ordered Ga0.75Al0.25P [Amm2] (pressurized to 3 GPa) was studied in rSCAN, where its calculated bandgap energy equals 1.86 eV.

Within PBEsol, VCr2As2I2 [C2/m] (+1% biaxial strain parallel to (001)) is found to have a maximum first-shell As–neighbour separation r_max of 2.507 angstrom and a relative change in the (001) interplanar spacing of -1.032 %.

Within PBEsol, SnZrHfGeO8 [Pm] (under uniaxial strain of -1.5% in the [001] direction) is found to have a maximum first-shell Hf–neighbour separation r_max of 2.093 angstrom and a strain averaged over the two transverse directions of 0.563 %.

AuSbSn2 [P-3m1] was studied in PET-OMat-S (machine-learned potential), where its GH equals 6.59 GPa, its Young's modulus (Voigt–Reuss–Hill average) equals 18.71 GPa, its C11 equals 47.06 GPa, its C12 equals 34.64 GPa, its C13 equals 52.43 GPa and its C33 equals 74.00 GPa.

Within GW (G0W0@PBE), wurtzite GaAs [P6_3mc] (under uniaxial strain of -2.25% in the [11-20] direction) is found to have a calculated bandgap energy of 1.32 eV. As measured, unstrained GaAs (phase not stated) has a band gap of 1.42 eV (298 K, direct, intrinsic).

AlGa2Sb3 [C222_1] was studied in PET-OMAD-S+D3(BJ) (machine-learned potential), where its bulk modulus K equals 54 GPa.

Within PBE, Mg3SSeTe [P3m1] (under uniaxial strain of +1% in the [11-20] direction) is found to have a cell length a of 4.274 angstrom, a c-axis lattice parameter of 10.53 angstrom, a crystal density of 3.085 g/cm³, an average nearest-neighbour interatomic distance of 2.567 angstrom, a minimum distance from Te to its nearest neighbors of 2.732 angstrom and a maximum first-shell Te–neighbour separation r_max of 2.805 angstrom.

Ta2SrBa3O9 [P-3m1] (-4.5% biaxial strain parallel to (0001)) was studied in LDA, where its relative change in the (0001) interplanar spacing equals 6.076 %.

BaCrSb2 [I4/mmm] (at 2 GPa) was studied in PBE, where its DOS near EF (about ±0.2 eV) equals 0.731 states/eV per atom and its largest local magnetic moment (spin contribution) equals 3.194 μB.

rock-salt LiBr [Fm-3m] (+1.8% shear strain between [001] and [110]) was studied in PBEsol (remark: without LO-TO splitting), where its highest optical phonon frequency at Γ equals 180 1/cm. In the lab, LiBr (Fm-3m) shows a highest zone-centre phonon of 171 cm⁻¹ (film, 295 K, far-infrared transmission minimum).

Within r2SCAN, GaV3Nb3Ge [R3] (remark: doubtful: it includes the strain energy of another functional's geometry) is found to have a heat of formation of -0.25 eV/atom.

Within PBE, rutile TiO2 [P4_2/mnm] (+0.75% biaxial strain parallel to (001)) is found to have a cell volume per atom of 10.8 Å3/atom. Experimentally, unstrained TiO2 (P42/mnm) has a volume of 10.41 Å³/atom (diffraction).

Within PBE+U, MnSeO3F [P2_1/c] is found to have a heat of formation of -1.81 eV/atom.

Within PBEsol, TaPb2ScO6 [Amm2] (+1.2% biaxial strain parallel to (010)) is found to have a cell volume per atom of 13.8 Å3/atom.

Within PBE+U, NiSr2Ge2O7 [P2_12_12] is found to have a magnetic moment per atom of 0.17 Bohr magnetons per atom.

TiZrPb2O6 [P4mm] was studied in WC (remark: doubtful: it includes the strain energy of another functional's geometry), where its heat of formation equals -2.44 eV/atom.